Relaxed structures from a DFT study of Pt on Be's site in BeO (P63mc)

They can include metastable forms and reference structures, such as a clean host or a free molecule. Learned potentials proposed many of the starting structures, and made any amorphous part.

A periodic cell (Be51O52Pt, atomic moments summing to 1.8 μB), relaxed in HSE06:
104
Lattice="6.7271 6.991 0 -2.6908 9.3213 0 4.0363 2.3303 8.741" pbc="T T T"
Be 1.411 3.991 0.006
Be 5.312 6.112 0.009
Be 0.054 10.866 0.001
Be 1.333 13.16 0.003
Be 4.016 13.234 0
O 0.003 6.221 1.647
O 4.038 8.546 1.646
O -1.347 8.55 1.649
O 1.341 8.551 1.649
O 2.705 10.878 1.65
O 5.394 10.892 1.646
O 1.356 3.9 1.66
O 4.034 3.872 1.66
O 2.702 6.226 1.656
O 5.371 6.207 1.662
O 0.001 10.873 1.655
O 4.031 13.215 1.654
O 6.727 8.552 1.93
Be 2.69 3.105 2.192
Be 4.031 5.429 2.194
Be 1.351 5.455 2.183
Be 0 7.772 2.182
Be 2.688 7.776 2.184
Be 5.359 7.754 2.243
Be -1.326 10.087 2.234
Be 1.354 10.099 2.178
Be 4.05 10.102 2.178
Be 6.736 10.135 2.243
Be 2.692 12.43 2.188
Be 5.385 12.445 2.183
Be 4.035 14.767 2.183
O 2.69 3.108 3.847
O 4.035 5.433 3.847
O 1.348 5.451 3.826
O 0.003 7.768 3.83
O 2.69 7.779 3.828
O 1.353 10.097 3.819
O 4.045 10.101 3.827
O 2.688 12.433 3.843
O 5.384 12.438 3.828
O 4.042 14.765 3.824
O 5.361 7.764 3.872
O 8.09 7.753 3.868
O 6.726 10.132 3.874
Be 1.342 3.905 4.369
Be 4.032 3.885 4.376
Be 2.685 6.23 4.354
Be 5.393 6.218 4.365
Be 1.344 8.548 4.361
Be 4.031 8.55 4.38
Be 6.732 8.552 4.371
Be 0.008 10.861 4.362
Be 2.694 10.867 4.351
Be 5.376 10.891 4.379
Be 4.044 13.216 4.353
Be 6.73 13.211 4.365
Be 5.388 15.528 4.377
O 2.678 6.245 5.988
O 5.42 6.237 5.988
O 4.038 8.549 6.025
O 9.417 8.512 5.985
O 1.339 8.551 6.008
O 6.741 8.56 6.021
O 2.688 10.856 5.988
O 5.367 10.888 6.021
O 8.054 10.896 5.999
O 4.057 13.214 5.989
O 6.737 13.21 6.014
O 5.387 15.52 6.018
O 4.03 3.893 6.077
Be 4.052 5.558 6.502
Be 9.328 10.034 6.506
Be 1.34 10.097 6.542
Be 2.753 12.395 6.502
Be 8.084 12.439 6.542
Be 4.043 14.755 6.547
Be 8.066 7.743 6.556
Be 2.68 7.796 6.552
Be 5.402 7.793 6.558
Be 4.034 10.096 6.556
Be 6.709 10.112 6.552
Be 5.397 12.438 6.554
Be 6.731 14.758 6.553
O 4.093 5.91 8.084
O 9.043 9.822 8.089
O 2.948 12.279 8.107
O 6.719 5.418 8.2
O 8.026 7.669 8.208
O 2.651 7.852 8.202
O 5.435 7.854 8.207
O 4.041 10.075 8.202
O 6.659 10.123 8.201
O 5.438 12.439 8.206
O 8.117 12.427 8.197
O 6.733 14.751 8.207
O 8.052 17.102 8.197
Pt 3.917 3.958 8.612
Be 4.05 8.559 8.733
Be 6.744 8.571 8.739
Be 2.709 10.832 8.739
Be 7.983 10.85 8.735
Be 5.356 10.883 8.737
Be 6.758 13.207 8.74
Be 9.413 13.324 8.735

A periodic cell (Be51O52Pt, charge -1, atomic moments summing to 0.9 μB), relaxed in HSE06 with forces of up to 0.20 eV/Å left:
104
Lattice="6.7271 6.991 0 -2.6908 9.3213 0 4.0363 2.3303 8.741" pbc="T T T"
O 1.337 8.552 1.65
O 1.349 3.899 1.662
O 4.031 3.878 1.656
O 0 6.214 1.651
O 2.698 6.228 1.655
O 5.368 6.218 1.66
O -1.341 8.544 1.653
O 4.029 8.554 1.655
O 0.009 10.873 1.661
O 2.704 10.885 1.655
O 5.381 10.897 1.658
O 4.025 13.222 1.655
O 6.725 8.553 1.993
Be 2.684 3.105 2.184
Be 1.348 5.448 2.176
Be 4.031 5.436 2.184
Be 0 7.769 2.178
Be 2.688 7.781 2.177
Be 5.361 7.769 2.231
Be -1.332 10.093 2.23
Be 1.353 10.101 2.175
Be 4.049 10.102 2.18
Be 6.725 10.126 2.233
Be 2.688 12.435 2.186
Be 5.379 12.442 2.18
Be 4.032 14.778 2.175
O 2.687 3.111 3.842
O 4.032 5.434 3.84
O 1.344 5.453 3.82
O 0.002 7.768 3.83
O 2.686 7.781 3.826
O 1.352 10.097 3.818
O 4.044 10.099 3.832
O 2.687 12.434 3.838
O 5.38 12.44 3.828
O 4.038 14.771 3.821
O 5.351 7.761 3.881
O 8.097 7.753 3.878
O 6.72 10.141 3.882
Be 1.338 3.907 4.37
Be 4.031 3.886 4.383
Be 2.681 6.229 4.35
Be 5.385 6.218 4.369
Be 1.342 8.549 4.362
Be 4.028 8.547 4.386
Be 6.728 8.555 4.367
Be 0.008 10.867 4.367
Be 2.693 10.866 4.351
Be 5.374 10.892 4.386
Be 4.042 13.221 4.351
Be 6.727 13.212 4.364
Be 5.387 15.534 4.378
O 2.666 6.244 5.974
O 5.412 6.23 5.989
O 4.034 8.541 6.028
O 9.419 8.524 5.987
O 1.335 8.551 6.006
O 6.736 8.562 6.023
O 2.688 10.843 5.974
O 5.363 10.89 6.029
O 8.05 10.907 5.99
O 4.063 13.222 5.975
O 6.729 13.217 6.008
O 5.385 15.529 6.016
O 4.037 3.891 6.055
Be 4.034 5.537 6.522
Be 1.339 10.104 6.542
Be 9.343 10.063 6.534
Be 2.767 12.384 6.516
Be 8.076 12.444 6.542
Be 4.039 14.757 6.545
Be 2.675 7.787 6.564
Be 5.398 7.781 6.567
Be 8.07 7.759 6.561
Be 4.032 10.088 6.57
Be 6.715 10.116 6.565
Be 5.393 12.442 6.566
Be 6.726 14.764 6.555
O 4.024 5.92 8.06
O 9.025 9.878 8.067
O 3.09 12.183 8.053
O 6.731 5.423 8.188
O 8.039 7.692 8.208
O 2.63 7.849 8.209
O 5.44 7.824 8.211
O 4.056 10.024 8.209
O 6.655 10.126 8.208
O 5.467 12.447 8.211
O 8.087 12.449 8.188
O 6.726 14.765 8.206
O 8.054 17.104 8.188
Pt 4.072 3.917 8.662
Be 5.397 6.258 8.732
Be 4.049 8.523 8.731
Be 9.369 8.518 8.731
Be 6.743 8.573 8.732
Be 2.722 10.83 8.728
Be 5.356 10.881 8.73
Be 8.027 10.875 8.727
Be 4.076 13.189 8.732
Be 6.759 13.215 8.737
Be 9.399 13.276 8.734
Be 5.366 15.51 8.737
Be 8.047 15.573 8.738

A periodic cell (Be51O52Pt, charge -2), relaxed in HSE06 with forces of up to 0.32 eV/Å left:
104
Lattice="6.7271 6.991 0 -2.6908 9.3213 0 4.0363 2.3303 8.741" pbc="T T T"
Be -1.375 8.576 0
Be -0.04 10.877 0.004
Be 2.713 10.873 0.001
Pt 0.351 1.357 0.237
O 4.034 3.882 1.648
O 4.021 13.217 1.65
O 1.349 3.892 1.678
O 0.013 6.193 1.655
O 2.695 6.217 1.654
O 5.362 6.216 1.673
O -1.306 8.468 1.702
O 1.342 8.534 1.656
O 4.002 8.543 1.652
O 0.087 10.876 1.703
O 2.72 10.874 1.658
O 5.375 10.909 1.654
O 6.57 8.637 2.147
Be -1.359 10.104 2.111
Be 2.692 3.092 2.187
Be 1.354 5.434 2.18
Be 4.034 5.43 2.178
Be 0.011 7.743 2.196
Be 2.678 7.77 2.177
Be 1.371 10.088 2.185
Be 4.059 10.093 2.174
Be 2.687 12.427 2.172
Be 5.376 12.445 2.171
Be 4.039 14.776 2.178
Be 5.305 7.763 2.268
Be 6.7 10.169 2.269
O 2.68 3.109 3.838
O 4.023 5.427 3.831
O 1.346 5.453 3.829
O 0.009 7.755 3.849
O 2.681 7.771 3.834
O 1.356 10.076 3.822
O 4.053 10.088 3.827
O 2.687 12.425 3.819
O 5.381 12.441 3.819
O 4.028 14.774 3.82
O 5.311 7.734 3.925
O 8.092 7.752 3.866
O 6.717 10.178 3.926
Be 6.72 8.551 4.329
Be 2.692 10.847 4.328
Be 4.047 13.228 4.325
Be 1.343 3.91 4.389
Be 4.02 3.881 4.364
Be 2.682 6.222 4.362
Be 5.37 6.202 4.387
Be 1.341 8.538 4.374
Be 4.016 8.541 4.408
Be -0.002 10.86 4.354
Be 5.366 10.899 4.403
Be 6.726 13.206 4.375
Be 5.385 15.544 4.363
O 2.677 10.819 5.927
O 4.076 13.241 5.924
O 4.032 3.887 5.995
O 2.666 6.233 5.981
O 5.404 6.213 6.003
O 1.335 8.536 6.014
O 4.025 8.541 6.046
O 9.421 8.528 5.983
O 6.728 8.556 6.02
O 5.349 10.891 6.041
O 8.053 10.908 6.002
O 6.722 13.207 6.019
O 5.388 15.537 6.013
Be 2.738 12.4 6.397
Be 2.655 3.094 6.548
Be 1.337 10.099 6.53
Be 4.042 14.756 6.537
Be 4.031 5.474 6.55
Be 2.68 7.769 6.573
Be 5.39 7.764 6.57
Be 8.074 7.773 6.556
Be 4.012 10.099 6.587
Be 6.715 10.108 6.561
Be 5.369 12.442 6.58
Be 8.074 12.437 6.555
Be 6.721 14.759 6.555
O 3.104 12.19 7.856
O 4.004 5.777 8.067
O 9.11 9.958 8.068
O 6.745 5.436 8.177
O 8.055 7.723 8.206
O 2.644 7.821 8.212
O 5.419 7.788 8.214
O 4.046 10.033 8.224
O 6.663 10.107 8.204
O 5.454 12.438 8.223
O 8.085 12.438 8.198
O 6.726 14.758 8.204
O 8.052 17.081 8.173
Be 5.361 6.187 8.732
Be 4.046 8.525 8.735
Be 6.734 8.551 8.726
Be 9.412 8.579 8.729
Be 5.355 10.874 8.732
Be 8.041 10.862 8.717
Be 9.421 13.239 8.725
Be 5.37 15.526 8.728
Be 8.055 15.562 8.733

A periodic cell (Be51O52Pt, charge -3, atomic moments summing to 0.8 μB), relaxed in HSE06 with forces of up to 0.19 eV/Å left:
104
Lattice="6.7271 6.991 0 -2.6908 9.3213 0 4.0363 2.3303 8.741" pbc="T T T"
Be -1.427 8.636 0.017
Be -0.164 10.907 0.032
Be 2.72 10.872 0.004
Pt 0.187 1.461 0.091
O 1.359 3.903 1.68
O 4.034 3.876 1.652
O 0.01 6.193 1.664
O 2.697 6.221 1.654
O 5.36 6.201 1.671
O -1.317 8.478 1.69
O 1.344 8.535 1.659
O 4.015 8.545 1.659
O 0.075 10.878 1.694
O 2.726 10.875 1.665
O 5.381 10.899 1.663
O 4.027 13.216 1.656
Be -1.408 10.131 1.946
Be 2.685 3.089 2.191
Be 1.355 5.44 2.183
Be 4.03 5.428 2.178
Be 0.007 7.753 2.189
Be 2.684 7.772 2.18
Be 5.343 7.758 2.239
Be 1.364 10.087 2.178
Be 4.064 10.09 2.186
Be 6.724 10.132 2.237
Be 2.692 12.426 2.174
Be 5.382 12.438 2.181
Be 4.038 14.78 2.183
O 6.664 8.578 2.385
O 2.681 3.103 3.836
O 4.016 5.416 3.826
O 1.35 5.464 3.829
O 0.007 7.747 3.846
O 2.669 7.777 3.834
O 1.366 10.079 3.82
O 4.055 10.091 3.835
O 2.691 12.424 3.815
O 5.373 12.451 3.825
O 4.029 14.772 3.821
O 5.256 7.702 3.929
O 8.146 7.716 3.937
O 6.72 10.239 3.93
Be 6.735 8.541 4.105
Be 2.695 10.85 4.338
Be 4.042 13.231 4.339
Be 1.344 3.918 4.389
Be 4.021 3.873 4.356
Be 2.682 6.226 4.355
Be 5.364 6.197 4.386
Be 1.334 8.54 4.371
Be 4.011 8.538 4.416
Be 0.001 10.848 4.366
Be 5.371 10.907 4.415
Be 6.724 13.205 4.38
Be 5.393 15.543 4.382
O 2.671 10.821 5.935
O 4.069 13.245 5.935
O 4.031 3.888 5.969
O 2.662 6.236 5.971
O 5.408 6.21 5.997
O 1.333 8.535 6.015
O 9.433 8.53 5.994
O 6.724 8.558 6.032
O 5.347 10.893 6.049
O 8.058 10.912 6
O 6.724 13.207 6.021
O 5.39 15.524 6.034
O 4.019 8.543 6.051
Be 2.657 3.092 6.532
Be 4.036 5.477 6.526
Be 8.06 7.782 6.543
Be 1.338 10.099 6.537
Be 2.74 12.399 6.455
Be 4.041 14.756 6.544
Be 2.683 7.769 6.579
Be 5.405 7.773 6.564
Be 4.012 10.106 6.613
Be 6.715 10.093 6.556
Be 5.36 12.437 6.611
Be 8.074 12.436 6.554
Be 6.721 14.755 6.565
O 3.218 12.12 7.872
O 4.001 5.837 8.029
O 9.071 9.937 8.045
O 6.751 5.44 8.178
O 8.061 7.713 8.212
O 2.638 7.819 8.219
O 5.428 7.781 8.222
O 4.064 9.998 8.233
O 6.666 10.11 8.214
O 5.501 12.434 8.226
O 8.093 12.443 8.197
O 6.736 14.759 8.213
O 8.052 17.075 8.175
Be 5.362 6.161 8.735
Be 4.054 8.513 8.736
Be 6.739 8.551 8.716
Be 9.426 8.583 8.73
Be 5.347 10.882 8.724
Be 8.044 10.87 8.722
Be 9.42 13.23 8.733
Be 5.374 15.52 8.727
Be 8.061 15.565 8.738

A periodic cell (Be51O52Pt, charge -4), relaxed in HSE06:
104
Lattice="6.7271 6.991 0 -2.6908 9.3213 0 4.0363 2.3303 8.741" pbc="T T T"
Be 0.009 6.188 0.011
Be 1.314 8.555 0.009
Be -0.098 10.881 0.011
Be 2.715 10.872 0.022
Be 1.328 13.177 0.014
Be 4.022 13.233 0.021
Pt 0.046 1.542 0.086
O 4.013 8.553 1.649
O 1.365 3.909 1.66
O 4.033 3.869 1.672
O 0.001 6.204 1.674
O 2.699 6.225 1.667
O 5.368 6.191 1.654
O -1.324 8.508 1.668
O 1.338 8.542 1.675
O 0.043 10.869 1.676
O 2.714 10.874 1.675
O 5.372 10.905 1.652
O 4.028 13.215 1.671
Be 1.182 0.867 1.811
Be 5.563 7.876 1.78
Be 6.734 9.896 1.779
Be 2.661 3.084 2.202
Be 1.344 5.426 2.187
Be 4.042 5.45 2.19
Be -0.007 7.771 2.203
Be 2.71 7.777 2.191
Be 1.34 10.091 2.193
Be 4.081 10.08 2.201
Be 2.691 12.427 2.191
Be 5.392 12.415 2.199
Be 4.038 14.799 2.193
O 6.726 8.554 2.596
O 2.679 3.097 3.848
O 4.023 5.421 3.836
O 1.348 5.458 3.828
O 2.671 7.783 3.84
O 1.366 10.082 3.828
O 4.049 10.094 3.848
O 2.692 12.424 3.831
O 5.374 12.444 3.84
O 4.039 14.771 3.828
O 0.008 7.742 3.856
O 5.276 7.725 4.118
O 8.16 7.699 4.108
Be 6.719 8.551 4.144
O 6.709 10.212 4.131
Be 2.682 6.232 4.344
Be 2.701 10.843 4.342
Be 4.05 13.233 4.341
Be 1.312 3.898 4.403
Be 4.017 3.876 4.36
Be 5.384 6.239 4.397
Be 1.335 8.539 4.376
Be 4.038 8.533 4.437
Be -0.007 10.839 4.398
Be 5.387 10.882 4.439
Be 6.726 13.193 4.379
Be 5.393 15.543 4.422
O 2.676 10.822 5.947
O 4.073 13.231 5.945
O 4.044 3.885 5.984
O 2.658 6.249 5.956
O 5.434 6.182 6.019
O 1.329 8.532 6.027
O 8.088 10.937 6.027
O 6.723 13.202 6.03
O 6.775 17.851 6.022
O 3.998 8.56 6.102
O 5.321 10.905 6.102
O 5.396 15.487 6.082
O 6.741 8.557 6.171
Be 2.751 12.39 6.446
Be 2.648 3.084 6.52
Be 4.043 5.5 6.486
Be 1.346 10.095 6.548
Be 2.683 7.772 6.596
Be 5.41 7.774 6.563
Be 8.068 7.772 6.555
Be 4.011 10.104 6.626
Be 6.722 10.099 6.556
Be 5.362 12.435 6.611
Be 8.082 12.442 6.551
Be 4.045 14.743 6.562
Be 6.723 14.746 6.585
O 3.127 12.165 7.899
O 4.009 5.906 7.957
O 9.018 9.876 8
O 6.737 5.424 8.196
O 8.058 7.683 8.241
O 2.627 7.829 8.235
O 5.42 7.803 8.248
O 6.654 10.137 8.241
O 5.461 12.453 8.244
O 8.076 12.454 8.189
O 6.734 14.753 8.236
O 8.062 17.078 8.186
O 4.042 10.026 8.258
Be 5.36 6.187 8.723
Be 9.407 8.55 8.725
Be 6.739 8.563 8.72
Be 2.658 10.918 8.738
Be 8.06 10.877 8.72
Be 9.423 13.205 8.73

A periodic cell (Be51O52Pt, charge +2), relaxed in HSE06 with forces of up to 0.19 eV/Å left:
104
Lattice="6.7271 6.991 0 -2.6908 9.3213 0 4.0363 2.3303 8.741" pbc="T T T"
Be 1.515 4.05 0.046
Be 5.329 5.992 0.048
Be 2.709 6.245 0.003
Be 0.023 6.263 0.003
Be 3.947 8.411 0.05
Be -1.376 8.485 0.035
Be 1.311 8.542 0.018
Be 0 10.892 0.032
Be 1.341 13.158 0.013
Be 4.051 13.198 0.019
Be 2.5 10.968 0.095
Be 5.486 11.039 0.052
O 2.696 10.863 1.642
O 1.372 3.911 1.669
O 4.044 3.862 1.685
O 0.005 6.229 1.654
O 2.7 6.226 1.655
O 5.373 6.182 1.67
O -1.366 8.545 1.658
O 1.331 8.547 1.658
O 4.015 8.529 1.655
O 6.64 8.596 1.655
O -0.018 10.869 1.655
O 5.396 10.915 1.659
O 4.038 13.198 1.665
Be 2.671 3.092 2.178
Be 4.024 5.449 2.178
Be 1.349 5.466 2.201
Be 5.334 7.742 2.211
Be -0.005 7.769 2.203
Be 2.67 7.77 2.205
Be -1.364 10.087 2.171
Be 1.333 10.075 2.204
Be 4.056 10.092 2.184
Be 6.728 10.157 2.211
Be 2.723 12.419 2.188
Be 5.397 12.459 2.216
Be 4.035 14.748 2.205
O 2.689 3.095 3.84
O 1.353 5.444 3.843
O 4.038 5.431 3.845
O 0.002 7.758 3.848
O 2.692 7.775 3.836
O 5.376 7.77 3.828
O 8.053 7.761 3.803
O 1.346 10.091 3.826
O 4.034 10.107 3.827
O 6.724 10.106 3.829
O 4.044 14.747 3.836
O 2.685 12.429 3.853
O 5.389 12.439 3.86
Be 4.026 3.882 4.051
Be 5.414 6.226 4.348
Be -0.009 10.833 4.338
Be 1.329 3.891 4.351
Be 2.686 6.235 4.355
Be 1.343 8.537 4.372
Be 6.725 8.549 4.362
Be 4.035 8.554 4.37
Be 2.684 10.857 4.369
Be 5.375 10.882 4.374
Be 4.05 13.212 4.381
Be 6.743 13.201 4.394
Be 5.386 15.524 4.365
O 2.716 6.256 5.992
O 5.444 6.255 5.974
O 1.345 8.538 6.021
O 4.044 8.563 6.022
O 6.749 8.553 6.01
O 8.053 10.849 5.986
O 2.666 10.886 6.02
O 5.365 10.884 6.024
O 4.027 13.199 6.034
O 5.398 15.494 6.015
O 6.712 17.793 5.965
O 6.785 13.167 6.08
O 3.938 3.94 6.383
Be 4.094 5.651 6.483
Be 8.055 7.707 6.547
Be 2.692 7.808 6.544
Be 5.411 7.819 6.549
Be 9.256 9.943 6.479
Be 1.332 10.074 6.547
Be 6.694 10.101 6.54
Be 2.728 12.399 6.535
Be 8.177 12.376 6.523
Be 4.056 14.756 6.548
Be 4.028 10.106 6.554
Be 5.405 12.423 6.554
Be 6.749 14.732 6.552
O 4.246 5.896 8.144
O 9.109 9.693 8.141
O 6.744 5.417 8.217
O 8.02 7.645 8.213
O 2.686 7.83 8.202
O 5.436 7.885 8.204
O 4.009 10.131 8.207
O 6.67 10.13 8.197
O 8.58 12.151 8.191
O 2.731 12.39 8.216
O 5.385 12.434 8.223
O 6.752 14.716 8.228
O 8.058 17.053 8.209
Pt 3.722 4.065 8.387

A periodic cell (Be51O52Pt), relaxed in HSE06 with forces of up to 0.10 eV/Å left:
104
Lattice="6.7271 6.991 0 -2.6908 9.3213 0 4.0363 2.3303 8.741" pbc="T T T"
Be 1.389 3.97 0.003
Be 5.313 6.146 0.004
Be -1.3 8.468 0.002
Be 3.945 8.55 0.001
Be 0.093 10.858 0.004
Be 5.348 10.978 0.005
O 1.357 3.897 1.659
O 4.033 3.879 1.669
O 0.002 6.212 1.652
O 2.699 6.228 1.658
O 5.368 6.211 1.661
O -1.346 8.537 1.653
O 1.335 8.553 1.651
O 4.023 8.559 1.653
O 6.727 8.553 1.736
O 0.012 10.879 1.66
O 2.702 10.887 1.66
O 5.378 10.897 1.655
O 4.025 13.218 1.66
Be 2.685 3.105 2.177
Be 4.028 5.443 2.179
Be 1.348 5.452 2.182
Be 0.001 7.767 2.183
Be 2.683 7.781 2.183
Be 5.355 7.766 2.188
Be -1.325 10.086 2.188
Be 1.355 10.099 2.183
Be 4.043 10.107 2.185
Be 6.725 10.133 2.19
Be 2.696 12.431 2.18
Be 5.381 12.444 2.185
Be 4.032 14.768 2.182
O 1.344 5.448 3.827
O 0 7.771 3.831
O 2.689 7.777 3.83
O 5.376 7.773 3.833
O 8.074 7.769 3.832
O 1.347 10.1 3.827
O 4.04 10.102 3.833
O 6.725 10.111 3.833
O 5.38 12.436 3.831
O 4.037 14.767 3.828
O 2.696 3.116 3.86
O 4.034 5.431 3.861
O 2.681 12.438 3.861
Be 4.034 3.887 4.243
Be 1.329 3.904 4.366
Be 2.674 6.233 4.363
Be 5.397 6.228 4.365
Be 1.341 8.549 4.365
Be 4.035 8.548 4.371
Be 6.728 8.554 4.367
Be 0 10.861 4.364
Be 2.691 10.86 4.364
Be 5.376 10.885 4.371
Be 4.051 13.221 4.364
Be 6.726 13.214 4.365
Be 5.384 15.537 4.366
O 2.673 6.244 5.991
O 5.407 6.237 5.994
O 4.039 8.539 6.017
O 9.407 8.525 5.991
O 1.333 8.557 6.008
O 6.736 8.562 6.014
O 2.69 10.849 5.992
O 5.368 10.885 6.016
O 8.047 10.898 5.994
O 4.063 13.216 5.993
O 6.735 13.217 6.009
O 5.38 15.531 6.009
O 4.036 3.891 6.366
Be 4.038 5.602 6.565
Be 8.06 7.746 6.56
Be 2.672 7.8 6.561
Be 5.402 7.793 6.563
Be 9.281 10.028 6.567
Be 1.335 10.103 6.551
Be 4.041 10.079 6.563
Be 6.702 10.114 6.562
Be 2.824 12.353 6.564
Be 5.41 12.438 6.561
Be 8.076 12.444 6.55
Be 4.04 14.758 6.551
Be 6.725 14.765 6.552
O 4.036 5.936 8.128
O 8.992 9.859 8.128
O 3.111 12.182 8.127
O 6.725 5.418 8.198
O 8.028 7.679 8.207
O 5.444 7.835 8.206
O 2.629 7.858 8.205
O 4.059 10.02 8.203
O 6.644 10.126 8.204
O 5.481 12.443 8.207
O 8.093 12.447 8.195
O 6.725 14.764 8.207
O 8.05 17.107 8.197
Pt 4.041 3.894 8.482
Be 4.05 8.524 8.734
Be 6.743 8.578 8.735
Be 5.351 10.88 8.734
Be 6.767 13.218 8.74
Be 5.366 15.501 8.739
Be 8.043 15.573 8.74

A periodic cell (Be51O52Pt, charge +3, atomic moments summing to 1 μB), relaxed in DD-RSH-CAM:
104
Lattice="6.7271 6.991 0 -2.6908 9.3213 0 4.0363 2.3303 8.741" pbc="T T T"
Be 0.017 6.224 0.01
Be 2.691 6.234 0.006
Be 1.319 8.539 0.014
Be 2.706 10.874 0.006
Be 1.361 13.173 0.007
Be 4.031 13.201 0.004
Be 1.495 4.019 0.065
Be 5.335 6.023 0.065
Be -1.333 8.388 0.068
Be 3.866 8.552 0.065
Be 0.145 10.921 0.06
Be 5.305 11.019 0.065
O 2.706 10.864 1.639
O 4.042 13.206 1.648
O 1.358 3.897 1.663
O 4.039 3.872 1.701
O 0.006 6.216 1.651
O 2.692 6.224 1.651
O 5.378 6.2 1.663
O -1.351 8.536 1.659
O 1.34 8.544 1.652
O 4.03 8.541 1.655
O 6.706 8.556 1.698
O 0.005 10.87 1.656
O 5.387 10.886 1.656
Be 2.666 3.087 2.178
Be 1.346 5.465 2.204
Be 4.019 5.466 2.168
Be 5.323 7.736 2.239
Be 0.013 7.758 2.208
Be 2.669 7.768 2.208
Be -1.301 10.058 2.225
Be 1.365 10.079 2.197
Be 4.038 10.098 2.211
Be 6.727 10.17 2.239
Be 2.734 12.402 2.154
Be 5.393 12.452 2.208
Be 4.039 14.745 2.212
O 2.691 3.105 3.838
O 1.346 5.443 3.837
O 4.036 5.434 3.836
O 0.002 7.764 3.842
O 2.69 7.769 3.838
O 5.379 7.765 3.838
O 8.072 7.763 3.83
O 1.349 10.092 3.828
O 4.035 10.1 3.838
O 6.728 10.105 3.838
O 2.693 12.425 3.833
O 5.383 12.433 3.841
O 4.04 14.755 3.836
Be 4.039 3.881 3.913
Be 0.006 10.844 4.348
Be 1.329 3.904 4.355
Be 2.672 6.23 4.353
Be 5.408 6.219 4.353
Be 1.343 8.54 4.37
Be 4.03 8.548 4.375
Be 6.729 8.547 4.372
Be 2.686 10.853 4.351
Be 5.372 10.882 4.375
Be 4.054 13.214 4.355
Be 6.727 13.21 4.375
Be 5.389 15.524 4.373
O 2.689 6.233 6.003
O 5.404 6.231 5.992
O 4.038 8.547 6.024
O 9.408 8.516 5.988
O 1.341 8.551 6.022
O 6.735 8.551 6.018
O 2.677 10.878 6.007
O 5.369 10.879 6.021
O 8.054 10.876 6
O 4.035 13.206 6.011
O 6.74 13.201 6.035
O 5.383 15.519 6.022
Be 4.05 5.599 6.439
Be 9.277 10.005 6.438
Be 2.775 12.379 6.445
O 3.987 3.908 6.492
Be 8.053 7.731 6.54
Be 2.681 7.801 6.538
Be 5.397 7.801 6.539
Be 1.336 10.084 6.534
Be 4.04 10.089 6.541
Be 6.693 10.1 6.537
Be 5.406 12.424 6.542
Be 8.08 12.429 6.529
Be 4.051 14.761 6.537
Be 6.733 14.753 6.55
O 6.735 5.427 8.224
O 4.129 5.771 8.173
O 8.046 7.707 8.217
O 2.683 7.808 8.206
O 5.41 7.812 8.205
O 9.149 9.853 8.168
O 4.026 10.098 8.206
O 6.684 10.103 8.202
O 2.845 12.347 8.197
O 5.409 12.426 8.211
O 8.159 12.383 8.217
O 6.739 14.741 8.221
O 8.063 17.09 8.215
Pt 3.933 3.933 8.485

A periodic cell (Be51O52Pt, charge +2, atomic moments summing to 1.9 μB), relaxed in DD-RSH-CAM:
104
Lattice="6.7271 6.991 0 -2.6908 9.3213 0 4.0363 2.3303 8.741" pbc="T T T"
Be 1.425 3.997 0.034
Be 5.313 6.09 0.034
Be 0.012 6.209 0.003
Be -1.292 8.416 0.04
Be 1.333 8.534 0.004
Be 3.897 8.563 0.04
Be 0.143 10.87 0.035
Be 5.307 11 0.041
Be 1.338 13.176 0.001
O 2.689 6.225 1.648
O 2.701 10.873 1.646
O 4.034 13.213 1.646
O 1.347 3.891 1.654
O 4.031 3.875 1.69
O 0.002 6.212 1.651
O 5.373 6.21 1.654
O -1.344 8.534 1.657
O 1.338 8.546 1.651
O 4.026 8.548 1.658
O 6.727 8.545 1.738
O 0.008 10.867 1.655
O 5.378 10.887 1.659
Be 2.662 3.087 2.165
Be 1.343 5.457 2.194
Be 4.02 5.466 2.16
Be 5.331 7.748 2.231
Be 0.01 7.757 2.202
Be 2.672 7.773 2.199
Be -1.301 10.061 2.233
Be 1.362 10.085 2.194
Be 4.036 10.101 2.202
Be 6.72 10.155 2.231
Be 2.724 12.409 2.151
Be 5.386 12.447 2.198
Be 4.037 14.754 2.198
O 2.691 3.106 3.836
O 1.345 5.441 3.83
O 4.034 5.433 3.833
O 0 7.766 3.84
O 2.687 7.769 3.836
O 5.376 7.763 3.84
O 8.077 7.763 3.843
O 1.348 10.095 3.831
O 4.036 10.099 3.836
O 6.728 10.105 3.84
O 2.69 12.427 3.832
O 5.381 12.432 3.836
O 4.035 14.759 3.833
Be 4.038 3.881 3.944
Be 1.331 3.902 4.362
Be 2.671 6.227 4.357
Be 5.398 6.217 4.363
Be 1.341 8.542 4.37
Be 4.029 8.546 4.374
Be 6.727 8.547 4.375
Be 0.006 10.853 4.363
Be 2.69 10.854 4.356
Be 5.373 10.881 4.374
Be 4.053 13.215 4.356
Be 6.727 13.21 4.37
Be 5.385 15.525 4.376
O 2.683 6.229 5.998
O 5.392 6.221 6.002
O 4.037 8.538 6.019
O 9.409 8.531 6.002
O 1.336 8.555 6.02
O 6.731 8.551 6.018
O 2.69 10.861 5.999
O 5.373 10.878 6.019
O 8.059 10.884 6
O 4.051 13.204 6
O 6.738 13.209 6.02
O 5.377 15.523 6.023
O 4.035 3.883 6.515
Be 4.035 5.586 6.506
Be 8.053 7.739 6.545
Be 2.675 7.797 6.545
Be 5.393 7.79 6.543
Be 9.288 10.027 6.505
Be 1.34 10.095 6.541
Be 4.047 10.075 6.545
Be 6.7 10.102 6.544
Be 2.818 12.353 6.504
Be 5.415 12.427 6.545
Be 8.073 12.438 6.542
Be 4.042 14.752 6.542
Be 6.728 14.758 6.551
O 6.708 5.41 8.218
O 4.037 5.798 8.171
O 8.037 7.706 8.213
O 2.658 7.826 8.205
O 5.41 7.805 8.201
O 9.104 9.919 8.171
O 4.055 10.053 8.204
O 6.68 10.102 8.202
O 2.998 12.249 8.171
O 5.449 12.425 8.206
O 8.106 12.425 8.212
O 6.725 14.759 8.216
O 8.059 17.12 8.21
Pt 4.032 3.886 8.52
Be 6.721 8.562 8.74
Be 6.755 13.209 8.739
Be 8.055 15.556 8.739
